Calculated properties

TiMoCo4 (F-43m) | WC | density of states within about 0.2 eV of the Fermi energy: 1.746 states/eV per atom
TaNb2C3 (No. 71), in the unit cell of TaNb2N3 | LAK | density of states within about 0.2 eV of the Fermi energy: 0.299 states/eV per atom
RuWNiAl (No. 216) | GGA-PBEsol | density of states within about 0.2 eV of the Fermi energy: 0.737 states/eV per atom | average Fermi velocity: 2.982 10⁵ m/s | directionally averaged bare plasma frequency: 4.061 eV | bulk resistivity × MFP, directional mean: 10.51 10⁻¹⁶ Ω m²
Fe2PtNi (Pmmm), +3% biaxial strain in the (010) plane | GGA-PBEsol | density of states within about 0.2 eV of the Fermi energy: 0.721 states/eV per atom | average Fermi velocity: 3.586 10⁵ m/s | spin polarization near the Fermi level: -54.98 % | largest local magnetic moment (spin contribution): 2.752 μB | mean in-plane stress σ∥ (positive = tensile): 7.252 GPa
magnesium silicon nitride (MgSiN2) (No. 187) | PW91 | density of states within about 0.2 eV of the Fermi energy: 0.638 states/eV per atom | average Fermi velocity: 2.064 10⁵ m/s
copper monoxide (CuO) (No. 131), -4.5% biaxial strain in (001), no Poisson relaxation | optB86b-vdW | density of states within about 0.2 eV of the Fermi energy: 0.576 states/eV per atom | average Fermi velocity: 2.880 10⁵ m/s
VMoS2Te2 (P-6m2), on the lattice of WMoS2Te2 | r2SCAN+rVV10 | density of states within about 0.2 eV of the Fermi energy: 0.386 states/eV per atom | spin polarization near the Fermi level: 11.42 % | largest local magnetic moment (spin contribution): 1.240 μB
MnS2 (Pnnm) | r²SCAN (remark: doubtful) | density of states within about 0.2 eV of the Fermi energy: 0.204 states/eV per atom
CsCl-type ruthenium monoaluminide | WC | density of states within about 0.2 eV of the Fermi energy: 0.773 states/eV per atom | average Fermi velocity: 5.689 10⁵ m/s
HfTa2CN2 (P3m1) | r²SCAN | density of states within about 0.2 eV of the Fermi energy: 0.363 states/eV per atom
titanium monoaluminide (TiAl) (No. 187) | r²SCAN | density of states within about 0.2 eV of the Fermi energy: 1.080 states/eV per atom | average Fermi velocity: 3.321 10⁵ m/s
fct iron platinum | r²SCAN | density of states within about 0.2 eV of the Fermi energy: 0.601 states/eV per atom | average Fermi velocity: 5.571 10⁵ m/s | spin polarization near the Fermi level: -53.70 % | largest local magnetic moment (spin contribution): 3.222 μB [measured: ordered moment 2.8 μB (for Fe, by neutron diffraction, on a bulk sample)]
AuIn2Sn2 (No. 41), +3% (001) biaxial strain | RPBE (remark: doubtful) | density of states within about 0.2 eV of the Fermi energy: 0.482 states/eV per atom
Fe3Co3Ga2C (No. 99), 1.5 GPa | GGA-PBE | density of states within about 0.2 eV of the Fermi energy: 0.664 states/eV per atom | spin polarization near the Fermi level: -64.13 % | largest local magnetic moment (spin contribution): 2.293 μB
alpha-tungsten silicide, -3% [100] uniaxial strain | GGA-PBEsol | density of states within about 0.2 eV of the Fermi energy: 0.112 states/eV per atom | E(ε) − E(0): 15.83 meV/atom | σ_uniaxial (tensile > 0): -12.63 GPa
SnGe6C (No. 156) | r²SCAN | density of states within about 0.2 eV of the Fermi energy: 0.045 states/eV per atom